Computed values

| Formula | Symmetry | Case | Method | Remark | Result | expt. |
|---|---|---|---|---|---|---|
| CdS2 | Pa-3 | on the lattice of ZnS2 | PET-MAD-S 1.6 (machine-learned potential) | - | lowest optical phonon at the zone centre (negative if imaginary) 24.06 cm⁻¹ | - |
| Hf₂ZrS₆ (hafnium zirconium sulfide) | C2/m | (001)-plane biaxial strain: -3% | PBE+D3(BJ) | - | energy relative to the unstrained cell 13.35 meV/atom; mean in-plane stress, positive in tension -3.508 GPa | - |
| Ba₂PbSn₃O₉ (barium lead tin oxide) | P4/mmm | P = 2.5 GPa | r2SCAN meta-GGA | - | change in volume -1.474 % | - |
| MoS₇TeW₃ | - | ultrathin sheet | HSE06@PBE | doubtful | ionization energy 5.5 eV | - |
| ZrTiNbN₃ (zirconium titanium niobium nitride) | P3m1 | - | MACE-MPA-0 (machine-learned potential) | - | volume 11 Å³/atom | - |
| In₄SSe₃ | Pm3̄m | uniaxial strain ε = +1.5% along [111] | DFT (PBEsol) | - | lattice constant a 5.768 Å; density 6.304 g/cm³; mean distance to the nearest neighbour 2.884 Å; shortest distance from S to its first shell of neighbours 2.884 Å; longest distance from S to its first shell of neighbours 2.884 Å; mean transverse strain -0.629 % | - |
| MoS₆Te | P4/mmm | - | PET-MAD-S 1.6 (machine-learned potential) | - | elastic constant C11 66.42 GPa; elastic constant C12 80.22 GPa; elastic constant C13 12.89 GPa; elastic constant C33 158.3 GPa; elastic constant C44 -4.73 GPa | - |
| rhombohedral BiFeO3 | R3c | +1.2% biaxial strain in the (0001) plane | SevenNet-0 (machine-learned potential) | - | volume 13 Å³/atom | unstrained BiFeO3 (R3c): volume 12.47 Å³/atom (295 K, diffraction) |
| N₂OSiTi | P2₁ | +4.5% (001) biaxial strain, out-of-plane dimension fixed | DFT-LDA | - | energy relative to the unstrained cell 49.60 meV/atom; mean in-plane stress, positive in tension 12.79 GPa | - |
| La₂FeAlO₆ (lanthanum iron aluminum oxide) | P4/mmm | - | DFT (PBE) | doubtful: the run may have ended in a false, metastable or unconverged electronic or spin state | density of states within about 0.2 eV of the Fermi level 0.494 states/eV per atom; spin polarisation near the Fermi level -39.25 %; largest spin moment on one atom 2.109 μB | - |
| Al₄As₂NP | R3m | - | DFT-LDA | doubtful: it includes the strain energy of another functional's geometry | formation energy -0.6 eV/atom | - |
| cesium hexachlorogermanate | Fm3̄m | - | DFT (PBEsol) | - | lattice constant a 10.21 Å; density 3.444 g/cm³; mean distance to the nearest neighbour 2.601 Å; shortest distance from Cs to its first shell of neighbours 3.616 Å; longest distance from Cs to its first shell of neighbours 3.616 Å | a = 10.23 Å (K2PtCl6 type), density 3.45 g/cm³ ((NH4)2PtCl6 type, single crystal) |
| intermetallic Co₆PdNi | Pm | (001)-plane biaxial strain: -4.5% | DFT (PBE) | - | density of states within about 0.2 eV of the Fermi level 1.041 states/eV per atom; spin polarisation near the Fermi level -69.42 %; largest spin moment on one atom 1.673 μB | - |
| GeIn₂O₇Si | Cm | (001)-plane biaxial strain: -1% | DFT-LDA | - | computed band gap 2.4 eV | - |
| intermetallic MnGa₄ | Im3̄m | (001)-plane biaxial strain: +1.2% | DFT (PBEsol) | doubtful | density of states within about 0.4 eV of the Fermi level 0.371 states/eV per atom | - |
| rutile tin dioxide | - | uniaxial strain ε = +3% along [001] | DFT (PBEsol) | - | mean electron effective mass 0.16 m_e | unstrained SnO2 (P42/mnm): electron mass 0.3 m_e (density-of-states) |